Simulation summary

HSE06 gives the Hf5In (110) surface in #123 (8.8 Å film) a calculated energy band gap of 0.00 eV.

HISS+SOC gives the (110) surface of ScPtPdIn in F-43m (4.6 Å film) a calculated energy band gap of 0.00 eV.

HSE06 gives Mg4YPt5 in #123 a calculated energy band gap of 0.00 eV.

r2SCAN+SOC predicts that Zr3TiAs4 in #156 has a calculated energy band gap of 0.00 eV.

LDA gives wolframite-type GaTaO4 a calculated energy band gap of 3.45 eV. When it is measured, the band gap is 4.61 eV (powder, diffuse reflectance).

HISS predicts that Sr3CaS4 in #123 has a calculated energy band gap of 3.89 eV.

HSE06 gives a slab model of the (001) surface of SrNi4P2 (about 9 Å thick (on the ordered crystal's own axes), with Ca for the outermost Sr) a calculated energy band gap of 0.00 eV.

r2SCAN gives Fe5Co2 in #166 a calculated energy band gap of 0.00 eV.

HSE06 gives the NaIBr2 (11-20) surface in #194 (4.6 Å film) a calculated energy band gap of 3.08 eV.

HISS gives the AuBi2Sb (10-10) surface in #166 (7.4 Å film) a calculated energy band gap of 0.00 eV.

HSE06 predicts that La2ScGe2 in P4/mbm has a calculated energy band gap of 0.00 eV.

HSE06 predicts that the Hf2Nb2Zn (110) surface in #139 (9.4 Å film) has a calculated energy band gap of 0.00 eV.

PBEsol gives Ag2CdSnS2Se2 in #1 a calculated energy band gap of 0.00 eV.

HSE06 predicts that the Ti5RuFe4 (110) surface in #123 (8.3 Å film) has a calculated energy band gap of 0.00 eV.

HSE06 predicts that the (10-11) surface of TaNiSi in R-3m (6.6 Å film) has a calculated energy band gap of 0.00 eV.

HSE06 gives Li2SnF6 in #12 a calculated energy band gap of 7.71 eV.

r2SCAN predicts that NaCa3Ta4N8 in #166 has a calculated energy band gap of 0.00 eV.

HSE06 predicts that SrPd3Cu2 in #191 has a calculated energy band gap of 0.00 eV.

HISS gives the YWN3 (010) surface in #26 (17.7 Å film) a calculated energy band gap of 2.72 eV.

r2SCAN gives the BaRhPtIn2 (100) surface in #129 (9.3 Å film) a calculated energy band gap of 0.00 eV.

HSE12s predicts that the (11-20) surface of Hf2ZrSiC4 in P3m1 (8.7 Å film) has a calculated energy band gap of 1.43 eV.

evGW0@PBEsol predicts that a free-standing 2D crystal of Bi2S2Te in #160 (1 layer) has a calculated energy band gap of 1.76 eV.

HSE06 predicts that the VPt7 (100) surface in #139 (5.8 Å film) has a calculated energy band gap of 0.00 eV.

WC predicts that the (100) surface of CaCoMnGe2 in I-4m2 (7.9 Å film) has a calculated energy band gap of 0.00 eV.

LDA gives AgGaSTe in Cc a calculated energy band gap of 0.37 eV.

HSE03 gives the MgHgSe2 (010) surface in #8 (10.7 Å film) a calculated energy band gap of 1.98 eV.

HISS gives the Mg3La3Ir2Au (10-10) surface in #189 (6.5 Å film) a calculated energy band gap of 0.00 eV.

r2SCAN gives the W3Al8 (100) surface in #12 (8.9 Å film) a calculated energy band gap of 0.00 eV.

HSE06 predicts that HfTiGa4Al6 in #121 has a calculated energy band gap of 0.00 eV.

HSE06 gives the (101) surface of La5Cu4Zn in P4/mmm (7.1 Å film) a calculated energy band gap of 0.00 eV.

HSE06 predicts that the (110) surface of ScCo in Pm-3m (8.7 Å film) has a calculated energy band gap of 0.00 eV. As measured, bulk ScCo (CsCl type, Pm-3m) has a band gap of 0 eV (a metal, no gap).

HSE06 gives a sheet of Sb2CrS6 in C2/m (2 layers) a calculated energy band gap of 0.00 eV.